Task: estimate the DFT-HSE06 result for silver antimony disulfide (R-3m).
Answer: theoretical smallest direct gap 1.38 eV
Experimentally, AgSbS2 (miargyrite, monoclinic, Cc) has a band gap of 1.72 eV (powder, diffuse reflectance spectroscopy).